Simulation summary

MgTi₂N (P6₃/mmc) / DFT-r2SCAN / formation energy from the elements -1.02 eV per atom
CsNaIn2Te4 (P4/nbm) / r2SCAN+rVV10 / average volume per atom 35.1 A^3/atom
EuCr₂Si₂ (I4/mmm) / DFT-r2SCAN / average volume per atom 18.1 A^3/atom
BiMg2AlO6 (R3) / DFT-r2SCAN / rigidity modulus 90 GPa / Young's modulus E 227 GPa
AgFeCl₅ (P2₁/m) / r2SCAN+rVV10 / formation energy from the elements -0.85 eV per atom
LiBaBr₃ (Ama2) / DFT-r2SCAN / mass density 4.25 g cm⁻³ / formation energy ΔE_cp relative to the most competing phases 20 meV atom⁻¹ / cohesive energy (E_coh) 3.73 eV per atom
K₂ThCl₆ (I4/m) / DD-r2SCANH with spin-orbit coupling / E_g^dir − E_g (DD-r2SCANH) 0.09 eV
LuAuSn (F-43m) / DFT-r2SCAN / magnetization M 0.00 μ_B/atom
Li₄NCl (R3̄m) / DFT-HSE06 / calculated electronic band gap 2.86 eV
zirconium(IV) carbide (ZrC) (P6₃/mmc) / DFT-r2SCAN / formation energy from the elements -0.44 eV per atom [experiment: ZrC (Fm-3m): formation enthalpy = -207.1 kJ/mol (298 K)]
Co₂TeO₆ (P4₂/mnm) / r2SCAN+rVV10 / magnetization M 0.00 μ_B/atom
rubidium orthoborate (Rb₃BO₃) (P1̄) / DFT-PBE / average volume per atom 22.3 A^3/atom
Cs₂SrV₄O₁₂ (P4/mmm) / r2SCAN+rVV10 / formation energy from the elements -2.72 eV per atom
Li2In2SiS6 (Cc) / r2SCANh / magnetization M 0.00 μ_B/atom
CoAlVO5 (C2/c) / r2SCAN+U / average volume per atom 11.2 A^3/atom
LiTl₂BiF₆ (Fm3̄m) / DFT-HSE06 / calculated electronic band gap 5.21 eV